In experiments on unstrained YC2 (I4/mmm), the band gap is 0 eV (a metal, no gap). When tetragonal YC2 [I4/mmm] (+1% uniaxial strain along [110]) is calculated with TM, the theoretical VBM–CBM gap is 0.00 eV.

When FeGeMn [P6_3/mmc, hexagonal] (under 9 GPa) is calculated with PBEsol+SOC, the net magnetization is 0.88 Bohr magnetons per atom.

We ran LDA on B2 RuTa [Pm-3m, cubic] and found that its density of states within about 0.2 eV of the Fermi energy is 1.492 states/eV per atom and its mean magnitude of the group velocity on the Fermi surface is 3.601 10⁵ m/s.

We ran HSE on CdO3Zr [R-3c, rhombohedral] and found that its theoretical minimum vertical band gap is 4.073 eV.

We ran MACE-MPA-0 (machine-learned potential) on ZnAl2O4 spinel [Fd-3m] (+1.5% shear strain between [001] and [110]) and found that its elastic strain energy is 0.905 meV atom⁻¹ and its shear stress τ is 1.980 GPa.

When ordered Mg0.25Cd0.75Se0.75Te0.25 [Pmm2, orthorhombic] ((001) plane strained biaxially by -0.5%) is calculated with r²SCAN (remark: doubtful: the average over energy may be far from the value at the Fermi level itself, and can even change the other way), the density of states within about 0.2 eV of the Fermi energy is 0.096 states/eV per atom.

We ran r²SCAN on Ga4Mn [Im-3m, cubic] ((110) plane strained biaxially by +2%) (remark: not the ground state) and found that its net magnetization is 0.18 Bohr magnetons per atom.

When C4MoSiTa2 [P3m1, trigonal] is calculated with PBEsol+SOC, the density of states within about 0.2 eV of the Fermi energy is 0.531 states/eV per atom.

When CoCuAs [P4/nmm] is calculated with GGA-PBEsol, the softest optical mode frequency at q = 0 (negative if unstable) is 94.35 cm^-1.

When S [P3_221, trigonal] ((11-20) plane strained biaxially by +1.5%) is calculated with r²SCAN (remark: doubtful), the effective mass of electrons is 0.81 m_0.

When NaLaZr2O6 [R3] is calculated with GGA-PBEsol, the polycrystalline shear modulus in the Voigt-Reuss-Hill approximation is 67.73 GPa, the polycrystalline Young's modulus (Hill) is 174.6 GPa, the elastic stiffness coefficient c11 is 260.2 GPa, the elastic stiffness coefficient c12 is 116.3 GPa and the elastic stiffness coefficient c13 is 85.20 GPa.

We ran PBEsol+DMFT on Ni3O4Sr [Pm-3n, cubic] and found that its maximum dynamically screened moment of a d shell in the paramagnetic state is 1.825 μB and its largest instantaneous d-electron local moment is 1.876 μB.

When Co2AlSn2 [P-3m1] is calculated with MACE-MPA-0 (machine-learned potential), the formation energy is -0.18 eV/atom.

When a 2D slab of ordered PbSe0.75Te0.25 is calculated with HSEsol (remark: doubtful), the ionization potential is 4.64 eV.

When AgC2K [P4_2/mmc, tetragonal] is calculated with r²SCAN (remark: doubtful: two programs disagree under PBEsol), the volume per atom is 24.7 A^3/atom.

We ran HSE on Ti2CoNiSi4 [Pm] and found that its volume per atom is 12.6 A^3/atom.